How well do first-principles methods describe TlV3O8 (P21/m)?

Volume
- calculated, DFT-r2SCAN: 13.66 Å³/atom
- calculated, r2SCAN+U: 13.66 Å³/atom
- calculated, PBE+U: 15.23 Å³/atom
- calculated, r2SCAN+rVV10: 13.1 Å³/atom
- calculated, DFT-HSE06: 14.59 Å³/atom
- measured: 13.55 Å³/atom (diffraction)